DFT results

crystal  symmetry  case  functional  remark  result  experiment
Rb2Te  P63/mmc  on the lattice of K2Te  GW (G0W0 from PBE)  -  theoretical band gap 3.46 eV  unstrained Rb2Te (phase not stated): band gap 3.3 eV
PbSnTi2O6  P4/mmm  on the lattice of PbSnZr2O6  revTPSS  doubtful  electron effective mass 0.70 m_0  -
RbCuTaN2  P-4m2  on the lattice of RbCuVN2  PBE  -  DOS within ~0.2 eV of E_F 0.512 states/eV per atom  -
ordered Sc0.75In0.25N  Pm-3m  -  MACE-MPA-0 (machine-learned potential)  -  formation energy from the elements -1.39 eV/atom  -
K2NaCl3  P-3m1  -1.2% biaxial strain in the (0001) plane  GW (G0W0 from PBE)  -  theoretical band gap 7.91 eV  -
Ag  -  -  RPBE  -  DOS within ~0.2 eV of E_F 0.283 states/eV per atom; mean Fermi velocity ⟨v_F⟩ 13.76 10⁵ m/s; modulus of rigidity (Hill average) 23.42 GPa; Young's modulus (Voigt–Reuss–Hill average) 63.58 GPa; elastic constant C11 91.28 GPa; elastic constant C12 65.91 GPa  shear modulus 27 GPa (isotropic), Young's modulus 75.8 GPa (fcc, average), C11 124 GPa (A1, single crystal, 298 K, adiabatic), C12 93.4 GPa (single crystal, 293 K)
Cd3PSb  Cmme  -  RPBE  doubtful: it relaxed to a cell whose proportions differ from the given one's by over 8%  DOS within ~0.2 eV of E_F 0.319 states/eV per atom  -
ordered CoGe0.25Si0.75  R3  -1% uniaxial strain along [11-20]  PBE  -  elastic strain energy 1.031 meV atom⁻¹; uniaxial stress σ (positive in tension) -2.771 GPa  -
AuMg3  P63/mmc  -  PBE+D3(BJ)  -  cell volume per atom 18.3 Å^3/atom  volume 19.72 Å³/atom (diffraction)
AlSb  -  -  LDA  -  theoretical direct band gap 1.726 eV  smallest direct gap 2.2 eV (zincblende, 300 K)
SnGe3Si2N8  Pm  -  SevenNet-0 (machine-learned potential)  -  Debye characteristic temperature from elastic data 529.6 K  -
TiWCo3Al3  R-3m  -  MACE-MPA-0 (machine-learned potential)  -  elastic constant C44 55.42 GPa; polycrystalline Poisson's ratio ν (Hill average) 0.314; polycrystalline longitudinal sound velocity 5.698 km/s; polycrystalline transverse sound velocity 2.968 km/s; Debye characteristic temperature from elastic data 418.7 K  -
RuSi2  Fm-3m  -  PBE  -  density 5.704 g/cm3; average distance from each atom to its closest neighbor 2.459 Å; unit-cell parameter a 5.678 Å; average distance from the Ru site to its 8 nearest neighbors 2.459 Å  -
ordered Mg0.5Zn0.5O  I41/amd  -0.5% uniaxial strain along [100]  PBEsol  -  theoretical band gap 1.84 eV  Mg0.5Zn0.5O (alloy): band gap 4.5 eV (film)
ZnP2O6  Cc  +1% uniaxial strain along [100]  PBEsol  -  elastic strain energy 0.176 meV atom⁻¹; uniaxial stress σ (positive in tension) 0.715 GPa  -
Pd3Bi2Se2  C2/m  -1% biaxial strain in the (100) plane  LDA  -  DOS within ~0.4 eV of E_F 0.337 states/eV per atom; elastic strain energy 0.956 meV atom⁻¹; direction-averaged in-plane stress σ_ip (positive for tension) -0.740 GPa  -
CdO  Fm-3m  -  r²SCAN+D3(BJ)  doubtful: so small a gap may close between the k-points  theoretical band gap 0.04 eV  optical gap 2.5 eV (direct)
NaZnP  P4/nmm  -  MACE-MPA-0 (machine-learned potential)  -  cell volume per atom 19.3 Å^3/atom  -
PbSi4C3Ge2  R3m  at 4 GPa  r2SCAN  -  DOS within ~0.2 eV of E_F 0.147 states/eV per atom  -
NaSbTe2  R-3m  +2.4% uniaxial strain along [0001]  PBEsol  -  strain averaged over the two transverse directions -0.581 %  -
ordered InTe0.5Se0.5  R3m  -  LDA  -  cell volume per atom 30.8 Å^3/atom  -
Cu6S5Se  P3m1  -  LDA  -  DOS within ~0.4 eV of E_F 0.724 states/eV per atom  -
LaYSc2In2N6  C2  at 2 GPa  PBE  -  unit-cell parameter a 5.885 Å; unit-cell parameter b 10.07 Å; c-axis length 5.871 Å; density 6.404 g/cm3; average distance from each atom to its closest neighbor 2.283 Å; average distance from the La site to its 4 nearest neighbors 2.479 Å  -
SrSnO3  Pm-3m  on the lattice of SrTiO3  PET-OMAD-S (machine-learned potential)  -  modulus of rigidity (Hill average) 127.2 GPa; Young's modulus (Voigt–Reuss–Hill average) 329.5 GPa; elastic constant C11 518.2 GPa; elastic constant C12 144.0 GPa; elastic constant C44 97.76 GPa; polycrystalline Poisson's ratio ν (Hill average) 0.296  -